Ag2ZnSnS4 (I-4); PBEsol; m_e* 0.08 m0
InGaSSe (Pm); PBE0@PBE; theoretical band gap 2.10 eV
ZrTi3Re8 (P3m1); r²SCAN; lattice parameter a 5.186 Å; unit-cell edge length c 8.468 Å; theoretical density 14.52 g cm⁻³; mean NN distance 2.691 Å; minimum first-shell distance around Ti 2.968 Å; distance from Ti to its farthest first-shell neighbor 3.216 Å
WMoO6, free-standing 2D crystal, -1.5% in-plane biaxial strain; PBE; theoretical band gap 1.18 eV
EuLu2Se4 (Pnma); PBE+U; lattice parameter a 12.49 Å; cell length b 4.075 Å; unit-cell edge length c 14.75 Å
LaPd2Sb2 (P4/nmm), under biaxial strain of -0.5% in the (100) plane; optB88-vdW; volume per atom 23.9 Å^3/atom
NaBa2LaTi4O12 (P4/mmm); revPBE; theoretical lowest direct bandgap 1.804 eV
SbVC2 (P63mc); PBEsol; formation enthalpy 0.88 eV/atom
SrCu2O2 (I41/amd), under biaxial strain of +2% in the (001) plane; PBE; E_strained − E_unstrained 2.051 meV/atom; mean in-plane stress σ_∥ (positive = tensile) 1.503 GPa
RhPt2Pd2Au3 (P2/m); PBE; DOS near E_F (about ±0.2 eV) 1.244 states/eV per atom
SnGeSi2O8 (P2/m); SevenNet-0 (machine-learned potential); formation enthalpy -2.02 eV/atom
FeSeS (Pmn21), under biaxial strain of -2.4% in the (100) plane; PBEsol; theoretical band gap 0.76 eV
MgZnO2 (P4/mmm), under biaxial strain of -1.5% in the (100) plane; revPBE+D3(BJ); volume per atom 9.5 Å^3/atom
germanium (P63/mmc); PBE; lowest zone-center optical phonon frequency (negative if imaginary) -38.32 cm^-1
In5AlN6 (R3); r²SCAN; lattice parameter a 6.013 Å; unit-cell edge length c 16.80 Å; theoretical density 6.487 g cm⁻³; mean NN distance 2.043 Å
B2 NiMn (Pm-3m); revPBE; total magnetic moment per atom 2.24 Bohr magnetons per atom
indium(I) oxide (Pn-3m); rSCAN; DOS near E_F (about ±0.2 eV) 0.461 states/eV per atom
4H-copper (P63/mmc), +1.5% uniaxial deformation along [11-20], cell otherwise fixed; PBEsol; lowest zone-center optical phonon frequency (negative if imaginary) 86.69 cm^-1
GeBiSbTe4, sheet; HSE06@PBE (remark: doubtful); ionisation energy 5.23 eV
Si3C2Ge (I-4m2), -4.5% biaxial strain in the (001) plane, other dimensions held; vdW-DF-cx; DOS near E_F (about ±0.2 eV) 0.207 states/eV per atom
AgCuBr2 (R-3m); GFN1-xTB (tight binding); volume per atom 22.4 Å^3/atom
In2PAs (Ima2); GFN1-xTB (tight binding); polycrystalline longitudinal sound velocity 4.054 km/s; speed of sound (shear waves, polycrystal) 1.880 km/s; Debye temperature from elastic wave velocities 209.5 K
TiPtSi2 (Pmmm); PBEsol; lattice parameter a 3.487 Å; cell length b 3.864 Å; unit-cell edge length c 4.153 Å; theoretical density 8.877 g cm⁻³; mean NN distance 2.602 Å
MgScSe2I (I-4m2); PET-MAD-S 1.6+D3(BJ) (machine-learned potential); bulk modulus K 45 GPa
GaB5N4P2 (Amm2), P = 2 GPa; GFN1-xTB (tight binding); volume per atom 11.6 Å^3/atom
BiSbTe3 (C2/m); PBE+D3(BJ); formation enthalpy -0.18 eV/atom
H4NF Ih, under biaxial strain of +0.5% in the (0001) plane; r²SCAN (remark: without LO-TO splitting); highest-frequency Γ mode without LO–TO splitting 3185 cm^-1; vs expt.: unstrained H4NF (P63mc): highest zone-centre phonon 2876 cm⁻¹ (powder, Raman spectroscopy)
Cd2SeTe (P3m1); bond-order (force field); bulk modulus K 41 GPa
IrMnCoSi (F-43m); MACE-MPA-0 (machine-learned potential); Voigt–Reuss–Hill shear modulus 69.08 GPa; Young's modulus (Voigt–Reuss–Hill average) 188.1 GPa; elastic stiffness coefficient c11 270.2 GPa; elastic stiffness coefficient c12 205.2 GPa; elastic stiffness coefficient c44 113.8 GPa; Poisson's ratio (Hill) 0.362
Mn21Al2B6 (Fm-3m); PBE; total magnetic moment per atom 0.73 Bohr magnetons per atom
ScGa2BN4 (Cm), P = 5 GPa; PBEsol; theoretical band gap 2.17 eV
LiPt2Sn (Fm-3m); LDA; volume per atom 15.2 Å^3/atom